compound & symmetry & system & measured & method & remark & result \\
\hline
LiAs3O8 & No. 12 & +3% biaxial strain parallel to (001), zero out-of-plane strain & - & DD-r2SCANH & - & computed electronic band gap 3.88 eV \\
Sr5Se4Te & I4/m & - & - & r2SCAN+rVV10 & doubtful & me* 0.38 m_0 \\
TiTa2 & No. 194 & - & - & PET-OMat-S (machine-learned potential) & - & V/N 18.9 Å³ per atom \\
NbTi2S2Se4 & No. 156 & - & - & rev-vdW-DF2 & - & average DOS within approximately ±0.2 eV of the Fermi level 0.469 states/eV per atom \\
FeIr3Ni2 & Cmmm & on the lattice of FeCo3Ni2 & - & DFT-PBEsol & - & speed of sound (longitudinal, polycrystalline) 7.058 km s⁻¹; vt (polycrystal) 3.704 km s⁻¹; θD from the mean sound velocity 562.7 K \\
SiSn & No. 216 & +0.75% (111) biaxial strain & - & DFT-PBEsol & - & min. optical phonon freq. at Γ (imag. as negative) 339.3 cm-1 \\
CdHgSeTe & No. 25 & - & - & WC & without LO-TO splitting & highest-frequency Γ mode without LO–TO splitting 180 cm-1 \\
C18Br6 & No. 43 & at 1.5 GPa & - & HSE06+D3(BJ) & - & computed direct band gap 2.099 eV \\
CO2 & P42/mnm & at 1.5 GPa & - & rVV10 & doubtful: two programs disagree under rVV10 & directional harmonic mean hole mass ⟨1/mh*⟩⁻¹ 2.470 m_0 \\
Ca2NiN2 & I4/mmm & +3.6% shear strain between [001] and [110] & - & PBEsol+U+SOC & - & maximum local spin moment 1.242 μB; maximum magnitude of the site-projected orbital moment 0.134 μB \\
MnP-type zirconium monotelluride & - & - & a = 7.391, b = 3.772, c = 6.943 Å (293 K, diffraction, on the paper's own axes) & DFT-r2SCAN & - & a-axis lattice constant 7.437 Å; lattice constant b 3.811 Å; c-axis length 6.996 Å; density 7.331 g/cm^3; mean NN distance 2.885 Å; d_min(Te–first shell) 2.885 Å \\
NaFeAlH6 & P312 & +1.5% biaxial strain in the (0001) plane & - & WC & doubtful & directional harmonic mean hole mass ⟨1/mh*⟩⁻¹ 6.419 m_0 \\
BaCa3S4 & No. 65 & ordered P-1 structure & - & PET-OMat-S (machine-learned potential) & - & V/N 26.0 Å³ per atom \\
Sr3Fe2O4I2 & No. 139 & - & - & PBEsol+DMFT & - & maximum PM-phase persistent d-shell moment 3.824 μB; largest unscreened (instantaneous) d-shell local moment 3.860 μB \\
MgRu2CoC & P4/mmm & - & - & DFT-PBEsol & without LO-TO splitting & highest-frequency Γ mode without LO–TO splitting 647 cm-1 \\
Sc4TeSe5 & C2 & - & - & MN12-L & - & computed electronic band gap 1.49 eV \\